DFT results

When a (100)-oriented perovskite CaRuO3 surface (thickness t = 11.1 Å) is calculated with DFT (PBEsol), the near-Fermi-level density of states (DOS, window half-width ≈ 0.2 eV) is 0.651 states/eV per atom, the spin polarization near the Fermi level is -12.97 % and the maximum site-projected spin moment is 0.827 μB.

When a (100) film of Fe2Co5 (about 8 Å thick ({310} on the underlying cubic axes)) is calculated with DFT (PBE), the near-Fermi-level density of states (DOS, window half-width ≈ 0.2 eV) is 1.193 states/eV per atom, the spin polarization near the Fermi level is -72.70 % and the maximum site-projected spin moment is 2.920 μB.

When B2 FeAl is calculated with DFT (r2SCAN), the near-Fermi-level density of states (DOS, window half-width ≈ 0.2 eV) is 1.018 states/eV per atom, the average v_F is 3.205 10⁵ m/s, the spin polarization near the Fermi level is -81.94 % and the maximum site-projected spin moment is 0.860 μB. In experiments on it, the ordered moment is 0 μB (for Fe).

We ran WC on a (001)-oriented IrRh2Al3 surface (C2/m) (thickness t = 19.0 Å) and found that its near-Fermi-level density of states (DOS, window half-width ≈ 0.2 eV) is 0.260 states/eV per atom.

We ran rev-vdW-DF2 on a (11-20)-oriented WSiC2 surface (R3m) (thickness t = 7.7 Å) and found that its near-Fermi-level density of states (DOS, window half-width ≈ 0.2 eV) is 0.403 states/eV per atom.

We ran PW91 on a (010)-oriented ordered W0.6Mo0.4 surface (Fmmm) (thickness t = 4.5 Å) and found that its near-Fermi-level density of states (DOS, window half-width ≈ 0.2 eV) is 1.065 states/eV per atom.

When the (11-20) surface of CoCu (P-6m2) (5.0 Å film) is calculated with vdW-DF-cx, the near-Fermi-level density of states (DOS, window half-width ≈ 0.2 eV) is 1.160 states/eV per atom, the spin polarization near the Fermi level is -71.30 % and the maximum site-projected spin moment is 1.879 μB.

When RuAuGe2 (Pmn21) is calculated with DFT (PBEsol), the near-Fermi-level density of states (DOS, window half-width ≈ 0.2 eV) is 0.328 states/eV per atom.